InCr<sub>2</sub>C (No. 160) by MACE-MPA-0 (machine-learned potential) -> Voigt–Reuss–Hill shear modulus 66.88 GPa, aggregate Young's modulus Y (VRH) 172.2 GPa, single-crystal elastic constant C11 226.8 GPa, single-crystal elastic constant C12 94.61 GPa, single-crystal elastic constant C13 72.15 GPa, single-crystal elastic constant C33 283.5 GPa
lead carbonate (No. 59), external pressure of 2 GPa by LDA (remark: doubtful) -> m<sub>h</sub>* (harmonic average over directions) 2.422 m_0
Ni<sub>3</sub>N<sub>2</sub> (No. 167) by PBEsol -> minimum optical phonon frequency ω<sub>min</sub> at the Γ point (imaginary modes negative) -85.08 cm^-1
ilmenite zinc metastannate, shear strain of +2.25% between the [11-20] and [0001] directions by r²SCAN -> median optical transition energy 9.115 eV, ΔE vs. the undeformed cell 0.573 meV atom⁻¹, shear stress σ<sub>s</sub> 0.692 GPa
C<sub>8</sub>H<sub>4</sub>As<sub>2</sub> (No. 14), external pressure of 2 GPa by HSE06+D3 -> theoretical E<sub>g</sub> (direct) 1.851 eV
LiSrAs (No. 194) by optPBE-vdW -> E<sub>f</sub> -1.10 eV/atom
SnS (P21/m), +1.5% biaxial strain in the (010) plane by PBEsol -> theoretical E<sub>g</sub> (direct) 0.915 eV [observed: unstrained SnS (alpha-SnS, orthorhombic Pnma): smallest direct gap = 1.3 eV (single crystal, 300 K, spectroscopic ellipsometry)]
SrAsH (R3m), +0.75% biaxial strain in the (0001) plane by vdW-DF-cx -> m<sub>h</sub>* (harmonic average over directions) 0.234 m_0, ΔE vs. the undeformed cell 0.570 meV atom⁻¹, mean in-plane stress σ<sub>∥</sub> (positive = tensile) 0.550 GPa
SrCrO2 (P4/mmm) by r²SCAN (remark: not the ground state) -> theoretical E<sub>gap</sub> 0.00 eV
YVO4 (I41/amd), +2% biaxial strain in the (100) plane, other dimensions held by r²SCAN -> conduction-band effective mass 1.22 m_0
In<sub>2</sub>MoNaF<sub>6</sub> (No. 225) by HSE06 -> maximum local spin moment 2.596 μ_B
Au4B4TeSSe6 (P1) by HSEsol -> theoretical E<sub>g</sub> (direct) 1.712 eV
Ga<sub>2</sub>ZnIr<sub>2</sub>Co<sub>2</sub>Fe (No. 42) by r²SCAN -> density 12.46 g/cm3, ⟨d<sub>NN</sub>⟩ 2.495 Å, a-axis length 8.326 Å, lattice parameter b 8.338 Å, c 11.72 Å
IrNi2Si6 (I4/mmm) by MACE-MPA-0 (machine-learned potential) -> minimum optical phonon frequency ω<sub>min</sub> at the Γ point (imaginary modes negative) 86.07 cm^-1
zircon-type ytterbium orthovanadate by HLE17 -> conduction-band effective mass 1.39 m_0
lithium tetrachlorogallate (No. 82), external pressure of 1 GPa by r²SCAN -> theoretical E<sub>gap</sub> 5.29 eV
In<sub>5</sub>N<sub>3</sub>As<sub>2</sub> (No. 160) by PET-OMAD-S (machine-learned potential) -> E<sub>f</sub> 0.11 eV/atom
AlMo<sub>3</sub>Nb<sub>3</sub>Zr (No. 146) by MACE-MPA-0 (machine-learned potential) -> Voigt–Reuss–Hill shear modulus 54.40 GPa, aggregate Young's modulus Y (VRH) 147.2 GPa, single-crystal elastic constant C11 232.3 GPa, single-crystal elastic constant C12 125.3 GPa, single-crystal elastic constant C13 142.6 GPa, single-crystal elastic constant C33 219.8 GPa
AgRbCs<sub>2</sub>F<sub>6</sub> (No. 225) by PBEsol -> a-axis length 9.345 Å, density 4.664 g/cm3, ⟨d<sub>NN</sub>⟩ 2.381 Å
rhombohedral KNbO3 (R3m), +1.5% shear strain between [11-20] and [1-100] by HSE06 -> ⟨d<sub>NN</sub>⟩ 2.044 Å, min. K–1NN distance 2.735 Å, distance from K to its farthest first-shell neighbor 2.945 Å
PdSnTe<sub>3</sub>Se (No. 156), (0001) in-plane biaxial strain of +0.75% by PBEsol+DMFT -> theoretical E<sub>gap</sub> 0.00 eV
NiCoCr<sub>6</sub>V<sub>2</sub>Nb<sub>2</sub> (No. 10) by MACE-MPA-0 (machine-learned potential) -> Voigt–Reuss–Hill shear modulus 71.25 GPa, aggregate Young's modulus Y (VRH) 189.7 GPa, Poisson's ratio (Hill) 0.331, longitudinal acoustic velocity (polycrystalline average) 6.079 km/s, polycrystalline shear wave velocity 3.055 km/s, elastic-constant Debye temperature T<sub>D</sub> 433.8 K
Al<sub>4</sub>Cr<sub>3</sub> (No. 139), -2.4% biaxial strain in (001), no Poisson relaxation by PBEsol+DMFT -> maximum dynamically screened moment of a d shell in the paramagnetic state 1.724 μ_B, max. d-shell μ<sub>inst</sub> 2.500 μ_B
Sb2InSn (P4/mmm), -3% biaxial strain in the (001) plane by optB88-vdW (remark: doubtful: the k-mesh, or the interpolation on it, may be too coarse) -> near-Fermi-level density of states (DOS, window half-width ≈ 0.2 eV) 0.551 states/eV per atom, average band velocity magnitude at E<sub>F</sub> 8.441 10⁵ m/s